At the r2SCAN+rVV10 level, monoclinic CaSrRbCl₅ (#14) shows a density of 3.06 g/cm³, a decomposition energy ΔEd (compound minus competing phases) of 20 meV/atom and a cohesive energy of 4.18 eV atom⁻¹.

According to r2SCAN+rVV10, monoclinic ZrSr₂Cl₈ (#15) has a density of 2.85 g/cm³ and a cohesive energy of 4.39 eV atom⁻¹.

At the DFT (r2SCAN) level, Ga2TiO5 (Cmcm) shows a net spin moment of 0.00 Bohr magnetons per atom.

According to GW (G0W0 from HSE06), rock-salt burnt lime (#225) (start: HSE06) has a calculated electronic band gap of 6.88 eV. As measured, it has a band gap of 7.0 eV.

At the r2SCAN+rVV10 level, trigonal TlSbO₃ (#163) shows a density of 7.21 g/cm³, a decomposition energy ΔEd (compound minus competing phases) of -82 meV/atom and a cohesive energy of 4.17 eV atom⁻¹.

At the r2SCAN+U level, cubic Mo₂KF₇ (#225) shows a maximum magnetic moment on an individual atom of 1.74 μ_B, a saturation magnetisation μ_0M_s of 0.00 T and an energy gain of the FM state over the most stable alternative spin configuration of -94 meV per magnetic atom.

At the DFT (r2SCAN) level, orthorhombic AlBe₄Nb (#65) shows a ΔEf of -0.15 eV atom⁻¹.

According to DFT (PBE), monoclinic Mn₃Sb₄ (#12) has a maximum magnetic moment on an individual atom of 2.99 μ_B, a saturation magnetisation μ_0M_s of 0.62 T, an absolute value of the spin polarization at EF of 8 % and an energy gain of the FM state over the most stable alternative spin configuration of 6 meV per magnetic atom.